First-principles data

* CaPtO3 (Cmcm): PBEsol mass density 8.334 g/cc, mean nearest-neighbour distance 2.073 Å, lattice parameter a 3.140 Å, cell length b 9.819 Å, lattice parameter c 7.319 Å, mean distance d_avg of the 6 nearest atoms from the Pt site 2.030 Å [experiment: a = 3.126, b = 9.92, c = 7.351 Å (on the paper's own axes)]
* KPbCl3 (Pm-3m): PBEsol mass density 3.346 g/cc, mean nearest-neighbour distance 3.028 Å, lattice parameter a 5.594 Å, mean distance d_avg of the 6 nearest atoms from the Pb site 2.797 Å
* Mg4ZnS2Te3 (R3m): PBE mass density 3.537 g/cc, mean nearest-neighbour distance 2.588 Å, lattice parameter a 4.317 Å, lattice parameter c 53.20 Å, mean distance d_avg of the 4 nearest atoms from the Mg site 2.653 Å
* tetragonal Bi4Ti3O12, relaxed from Fmmm: PBE mass density 7.927 g/cc, mean nearest-neighbour distance 2.054 Å, lattice parameter a 3.840 Å, lattice parameter c 33.28 Å, shortest Bi nearest-neighbor distance 2.312 Å [experiment: density 7.96 g/cm³ (tetragonal), a = 3.866 Å (Aurivillius, I4/mmm)]